Simulation summary

Within r²SCAN, CePtSi [P63/mmc] is found to have a highest magnetic moment on any atom of 0.82 μB, a volume magnetization μ<sub>0M</sub> of 0.00 T, an absolute value of the spin polarization at E<sub>F</sub> of 0.0 % and an E(lowest non-FM order) − E(FM) of -13 meV per magnetic atom.
caesium nickel bromide [P6<sub>3</sub>/mmc] was studied in r²SCAN, where its highest magnetic moment on any atom equals 1.55 μB, its volume magnetization μ<sub>0M</sub> equals 0.00 T and its E(lowest non-FM order) − E(FM) equals -5 meV per magnetic atom.
rubidium hexafluorophosphate [Pa-3] was studied in an optimally tuned hybrid with spin-orbit coupling, where its computed band gap equals 14.6 eV.
the silver palladium fluoride Ag<sub>2</sub>PdF<sub>4</sub> [P4/mmm] was studied in r²SCAN+rVV10, where its density ρ equals 6.42 g/cm^3 and its atomization energy per atom equals 3.29 eV per atom.
Cs3Sc2Br9 [P-3m1] was studied in DD-r²SCANH with spin-orbit coupling, where its excess of the smallest direct bandgap over the fundamental bandgap at the DD-r2SCANH level equals 0.12 eV.
ScZrSiP [Cmcm] was studied in r²SCAN, where its heat of formation equals -1.3 eV per atom.
Within r²SCAN, the rubidium niobium oxide RbNb<sub>2</sub>O<sub>4</sub> [Cmc2<sub>1</sub>] is found to have a cell volume per atom of 15 Å³/atom.
Within r²SCAN, ThCr2Si2-type GdIr<sub>2</sub>Si<sub>2</sub> is found to have a cell volume per atom of 17 Å³/atom.
the lithium manganese fluoride LiMn<sub>2</sub>F<sub>6</sub> [P4<sub>2</sub>nm] was studied in r²SCAN, where its cell volume per atom equals 12 Å³/atom.
Within r²SCAN, Cs3LiAu4 [Pmmn] is found to have a magnetic moment of 0.0 μB per atom.
Within PBE+U, NaFe<sub>2</sub>OF<sub>5</sub> [Imm2] is found to have a cell volume per atom of 13 Å³/atom.
Mg2BeAs2 [P3m1] was studied in HSE, where its computed band gap equals 1.6 eV.
Within GGA-PBE, the uranium palladium silicide UPdSi [Pnma] is found to have a heat of formation of -0.5 eV per atom.
Within GGA-PBE, the lithium yttrium iron antimonide Li<sub>3</sub>Y<sub>3</sub>FeSb<sub>2</sub> [P-62m] is found to have a cell volume per atom of 22 Å³/atom.
BeB<sub>2</sub>O<sub>4</sub> [Pc] was studied in GGA-PBE, where its computed E<sub>g</sub>^dir equals 8.10 eV.
Within GGA-PBE, the scandium iron boride ScFe<sub>2</sub>B<sub>2</sub> [I4/mmm] is found to have a heat of formation of -0.5 eV per atom.
the strontium calcium fluoride Sr<sub>2</sub>CaF<sub>6</sub> [Immm] was studied in r²SCAN0, where its computed E<sub>g</sub>^dir equals 10.36 eV, its density ρ equals 4.03 g/cm^3 and its ΔE vs. competing phases equals 12 meV per atom.
SnGeSeS [R3m] was studied in r²SCAN, where its cell volume per atom equals 26 Å³/atom.
Within r²SCAN, the magnesium manganese germanide MgMnGe [P-62m] is found to have a magnetic moment of 0.0 μB per atom.
Within r²SCAN+D4, Si<sub>3</sub>H<sub>3</sub>OBr<sub>7</sub>·2H<sub>2</sub>O [P1] is found to have a cell volume per atom of 22 Å³/atom.
Na2Be2AsP [P4mm] was studied in r²SCAN, where its density ρ equals 2.86 g/cm^3, its ΔE vs. competing phases equals 30 meV per atom and its atomization energy per atom equals 3.20 eV per atom.
SrTcSbF [P4/nmm] was studied in r²SCAN, where its density ρ equals 6.50 g/cm^3, its ΔE vs. competing phases equals 102 meV per atom, its atomization energy per atom equals 4.66 eV per atom and its Fermi-level density of states equals 0.31 per eV per atom.
Within HSE, the cesium thallium scandium fluoride Cs<sub>2</sub>TlScF<sub>6</sub> [I4/m] is found to have a computed E<sub>g</sub>^dir of 6.63 eV.
Within r²SCAN, Gd<sub>2</sub>Fe<sub>9</sub>Al<sub>8</sub> intermetallic [R-3m] is found to have a heat of formation of -0.3 eV per atom.
Within G0W0 from HSE06, the silver cobalt fluoride Ag<sub>3</sub>Co<sub>2</sub>F<sub>7</sub> [P1] (start: HSE06) is found to have an E<sub>g</sub> (G0W0/HSE06) of 3.92 eV, a smallest direct QP gap between same-spin bands from one-shot GW on HSE06 of 3.92 eV, a CBM exchange splitting (G0W0, HSE06 starting point) of 0.00 eV and a VBM spin splitting (G0W0, HSE06 starting point) of 0.00 eV.
Within r²SCAN+rVV10, PtPS [C2/c] is found to have a magnetic moment of 0.0 μB per atom.
Within r²SCAN, the rubidium potassium gold oxide Rb<sub>2</sub>KAuO<sub>2</sub> [Pnnm] is found to have a density ρ of 5.07 g/cm^3, a ΔE vs. competing phases of 27 meV per atom and an atomization energy per atom of 3.01 eV per atom.
the potassium palladium rhodium fluoride K<sub>2</sub>PdRhF<sub>6</sub> [I4/m] was studied in r²SCAN, where its cell volume per atom equals 15 Å³/atom.
the manganese cobalt boride MnCoB<sub>2</sub> [P2<sub>1</sub>/m] was studied in r²SCAN, where its density ρ equals 7.01 g/cm^3, its atomization energy per atom equals 5.39 eV per atom and its Fermi-level density of states equals 0.382 per eV per atom.
Within r²SCAN+U, MnSe<sub>2</sub>O<sub>5</sub> [Pbcn] is found to have a cell volume per atom of 14 Å³/atom. In the lab, MnSe2O5 (Pbcn) shows a volume of 14.21 Å³/atom (diffraction).
OsGeP4 [C2/c] was studied in HSE, where its computed E<sub>g</sub>^dir equals 2.01 eV.
the thorium iridium arsenide ThIrAs [P6<sub>3</sub>mc] was studied in GGA-PBE, where its cell volume per atom equals 21 Å³/atom.